Computed values

Formula, Symmetry, observed, Theory, Result
rock-salt mercuric sulfide, -, "HgS (α (cinnabar), P3121): formation enthalpy -58.2 kJ/mol, or -0.302 eV/atom (298 K)", DFT (PBE), formation enthalpy 0.03 eV atom⁻¹
tetrapotassium decachloro-μ-oxodiruthenate (K4Ru2OCl10), I4/mmm, -, hybrid DFT (HSE06), theoretical band gap 1.57 eV
FeGeO3(OH), Pm, -, r²SCAN+U, formation enthalpy -1.61 eV atom⁻¹
BaFeCuAs2, P21/c, -, DFT (r2SCAN), net spin moment 0.00 μ_B/atom
defect chalcopyrite cadmium indium telluride, -, volume 34.10 Å³/atom (diffraction), HSE06+D3, V/N 33.5 Å³ per atom
KCaCl3, Pnma, -, DFT (r2SCAN), r2SCAN-calculated ε_inf 2.53
barium metasilicate (BaSiO3), Pbcm, -, r²SCAN+rVV10, bulk modulus 76 GPa
scandium oxide fluoride (ScOF), P213, -, DFT (r2SCAN), ρ_calc 3.86 g/cm^3; cohesive energy of the solid 6.54 eV atom⁻¹